First-principles data

Formula	Space group	System	observed	Theory	Result
rutile GeO2	P42/mnm	+2% uniaxial strain along [110]	unstrained GeO2 (P42/mnm): static permittivity = 14.5 (single crystal, in the basal plane, infrared reflectance)	r2SCAN+D3(BJ)	εs 13.7
BaSr2Zn3O6	C2	-	-	DFT-HSE06	average electron effective mass 0.38 m_0